First-principles data

Calculations on a tetragonal Ca₄BiTe₂Br(1 0 0) slab (I4/mmm) (15.7 Å thick film) with rev-vdW-DF2 yield an ionization potential of 4.29 eV.
With AM05, we obtain for trigonal YNi₆Ge₆ (P3̄1m) an average DOS within approximately ±0.4 eV of the Fermi level of 0.553 states/eV per atom.
Calculations on Pt substituting for Rh (site 2 of 2) in RhSi3As2 (P1) (1 in 6) with optB86b-vdW (remark: doubtful: it includes the strain energy of another functional's geometry) yield an energy of substitution of 0.29 eV.
With r²SCAN, we obtain for a tetragonal HfAu₅Zn₄(1 1 0) slab (P4/mmm) (8.8 Å thick film) an average nearest-neighbor distance of 2.724 angstrom, a film thickness t from the outermost nuclear positions of 6.743 angstrom and a smallest interatomic separation of 2.679 angstrom.
Calculations on cubic AgAl₇ (Fm3̄m) with r²SCAN yield an average DOS within approximately ±0.4 eV of the Fermi level of 0.326 states/eV per atom.
With GAM, we obtain for an orthorhombic SnGeSi(0 1 0) slab (Imma) (hydrogen-terminated film, 6.3 Å thick) an electron affinity χ of 3.44 eV.
Calculations on Ti at the Zr position (TiZr) in hexagonal HfZrAsP (P6₃mc) (substituted fraction x = 1/8) with HSE yield an energy of substitution of 0.80 eV.
Calculations on a monoclinic ScPdIn₂(1 1 0) slab (C2/m) (6.7 Å thick film) with r2SCAN+D3(BJ) (remark: doubtful) yield an average DOS within approximately ±0.2 eV of the Fermi level of 0.792 states/eV per atom.
Calculations on cubic TiMnIrSn (F4̄3m) with HSE yield a computed minimum direct band gap of 1.825 eV.
Calculations on orthorhombic Ti₃Ta (Imm2) with r²SCAN yield an atomic volume of 17.5 Å3/atom.
With MACE-MPA-0 (machine-learned potential), we obtain for Ga at the Ge position (GaGe) in tetragonal Ni₅GeSi (P4/mmm) (substituted fraction x = 1/4) an energy of substitution of -0.11 eV.
With GGA-PBEsol, we obtain for orthorhombic Sc₃RhGaAl₂Ge₂ (Amm2) an elastic-constant Debye temperature TD of 483.8 K.
Calculations on a neutral O interstitial defect (Oᵢ) in orthorhombic Ga₃Al₂B₃P₈ (P222) (32-site supercell, all Δμ = 0 relative to the elemental phases) with MACE-MPA-0 (machine-learned potential) yield a formation enthalpy of -2.09 eV.
Calculations on the (010) surface of Ni2Zr3Ge4 (C2/m) (6.0 Å film) with r²SCAN yield an average DOS within approximately ±0.2 eV of the Fermi level of 0.625 states/eV per atom.
With WC, we obtain for a neutral Te vacancy in HgCdSeTe (R3m) (28-atom cell, from the pure elements) (remark: doubtful: it includes the strain energy of another functional's geometry) a formation enthalpy of 2.16 eV.
With PET-OMat-S (machine-learned potential), we obtain for Ir at the Sn position (IrSn) in A15 Mo₃Sn (Pm3̄n) (substituted fraction x = 1/8) an energy of substitution of -1.20 eV.
With optB86b-vdW+SOC, we obtain for tetragonal MnIr₃Al₂ (P4/mmm) an average DOS within approximately ±0.4 eV of the Fermi level of 0.420 states/eV per atom, a largest atomic spin magnetic moment of 3.453 Bohr magnetons and a maximum absolute site-resolved orbital moment m_orb of 0.049 Bohr magnetons.
Calculations on HfZr3S8 (R-3m) with vdW-DF3-opt1 yield a direction-averaged hole mass mh (harmonic mean) of 0.364 m_0.
Calculations on Cd at the Ga position (CdGa) (site 1 of 3) in orthorhombic In₃Ga₃As₂Sb₄ (Pmm2) (substituted fraction x = 1/6) with TPSS yield a computed E_LUMO − E_HOMO of 0.000 eV.
With r²SCAN, we obtain for I at the Se position (ISe) (site 2 of 3) in beta-Ga₂Se₃ (Cc) (substituted fraction x = 1/30) a computed widest gap in the density of states around EF of 1.551 eV and a computed E_LUMO − E_HOMO of 0.000 eV. As measured, undoped Ga2Se3 (Cc) has a band gap of 2.28 eV (optical absorption edge).
With r²SCAN, we obtain for rhombohedral Ba₃W₂O₉ (R3̄c) a heat of formation of -2.92 eV per atom.
With r2SCAN+SOC, we obtain for Co at the Hf position (CoHf) (6-fold site) in tetragonal Hf₃Ge₂ (P4/mbm) (16.7% Co doping) an average DOS within approximately ±0.4 eV of the Fermi level of 0.536 states/eV per atom.
Calculations on a 2D slab of Cu₂VS₄ with BEEF-vdW yield a work function of 6.19 eV.
With HSE06+D3(BJ), we obtain for a 2D slab of monoclinic WMoS₃Se (C2/m) (2L) a me* of 0.41 m_0.